Simulation summary

HfSiC2 (space group P3m1) | PET-MAD-S 1.6 (machine-learned potential) | bulk modulus B_0 169 GPa
V3Te4 (space group C2/m), on the lattice of V3Se4 | PBE+rVV10L | DOS near E_F (about ±0.2 eV) 0.722 states/eV per atom
Pt3Ga2Sn2 (space group Cm) | LDA | DOS near E_F (about ±0.2 eV) 0.410 states/eV per atom
Ru2NbTa (space group P4mm) | PBEsol | formation energy per atom -0.3 eV atom⁻¹
Al4SbAs3 (space group P-43m), +0.75% biaxial strain in the (001) plane | PBEsol | volume 25 Å³/atom
Ni3PtGe4 (space group Pm), +0.5% biaxial strain in the (100) plane | PBE | distance from platinum to the furthest atom in its first coordination sphere 2.936 Å | strain component in the direction normal to (100) -0.505 %
W2SSeTe2 (space group P3m1), +1.5% biaxial strain in the (0001) plane | SevenNet-0+D3(BJ) (machine-learned potential) | total energy per atom referenced to zero strain 4.670 meV/atom | mean in-plane normal stress in the tension-positive convention 2.314 GPa
AgKO (space group I4/mmm) | PBE | volume 23 Å³/atom; vs measured: volume 22.40 Å³/atom (diffraction)
SnC (space group P63mc) | PBE | electron effective mass 0.07 mₑ
Zr2As3PS12 (space group Pm), +1.5% shear strain between [001] and [010] | PBE | nearest-neighbor distance averaged over all atoms 2.186 Å | minimum first-shell coordination distance d_min of Zr 2.588 Å | distance from zirconium to the furthest atom in its first coordination sphere 2.925 Å
Ni2Pb3O8 (space group C2) | r²SCAN | maximum local spin moment 1.630 μB
ZnMg6O7 (space group R-3m), -1% uniaxial strain along [11-20] | PBEsol | electron effective mass 0.42 mₑ
WTiK2O6 (space group P4/mmm) | LDA (remark: doubtful: it includes the strain energy of another functional's geometry) | formation energy per atom -2.7 eV atom⁻¹
Ag2In4Sn (space group I4mm), +0.8% biaxial strain in the (100) plane | SevenNet-0 (machine-learned potential) | volume 25 Å³/atom
AlGa3In4N8 (space group Pm) | LDA | electron effective mass 0.07 mₑ
Ti3CN2 (space group P21/m) | PBEsol | DOS near E_F (about ±0.4 eV) 0.362 states/eV per atom
B2 RuTi, -2.4% biaxial strain in the (001) plane | PBEsol | DOS near E_F (about ±0.2 eV) 0.262 states/eV per atom | ⟨v_F⟩ 7.110 10⁵ m/s
CdSb4Te7 (space group P-3m1), on the lattice of GeSb4Te7 | HSE03 | theoretical energy gap 0.3 eV
InSc3N4 (space group C2/m) | PBEsol | theoretical energy gap 0.9 eV
β-NiAs2, +2.4% uniaxial strain along [010] | PBEsol (remark: without LO-TO splitting) | highest-frequency Γ mode without LO–TO splitting 279 cm-1
MnFe2Ni3 (space group Pmmm), -1.5% biaxial strain in the (100) plane | PBEsol | theoretical energy gap 0.0 eV
Sn2S2SeTe (space group P3m1), P3m1 order with 40% unlike pairs | PBE+D3(BJ) | DOS near E_F (about ±0.4 eV) 0.252 states/eV per atom
Ge2CdZnO4 (space group Pm) | PBE | theoretical energy gap 0.9 eV
TiHf3O8 (space group Pmm2) | MACE-MPA-0 (machine-learned potential) | volume 11 Å³/atom